DFT results

We ran HSEsol on Li2H6SeSO10 (P1, No. 1) and found that its theoretical band gap is 6.06 eV.
We ran DFT-PBE on Cd2SnSe2Te (I4/mmm, No. 139) and found that its theoretical band gap is 0.00 eV.
We ran DFT-PBE on Be5S4Se (I-4m2, No. 119) and found that its theoretical band gap is 2.81 eV.
When Ti10Ge5Si (Amm2) is calculated with DFT-PBE, the theoretical band gap is 0.00 eV.
We ran HSE06@PBE on the gallium aluminum arsenide GaAl2As3 (I-4m2, No. 119) (on the lattice of GaAl2P3) and found that its theoretical band gap is 1.86 eV.
When MgGeN2 (R3m, No. 160) (+1.5% biaxial strain in the (0001) plane) is calculated with mBJ, the theoretical band gap is 1.18 eV. Measurements on MgGeN2 (Pna21) find a band gap of 4.28 eV (film, optical transmittance).
When Hg2SeTe (C2/m, No. 12) (on the lattice of Pb2SeTe) is calculated with rev-vdW-DF2, the theoretical band gap is 0.00 eV.
When zinc-blende CdTe (F-43m, No. 216) (+3% biaxial strain in the (111) plane) is calculated with GW (G₀W₀@PBE), the theoretical band gap is 1.08 eV. In the lab, unstrained CdTe (sphalerite, F-43m) shows a band gap of 1.5 eV (at Γ).